Benchmark for C18H18N2O6 (P-1)

Volume. Calculations give 9.02 Å³/atom with r2SCAN+rVV10. Experiment gives 9.24 Å³/atom (120 K, diffraction).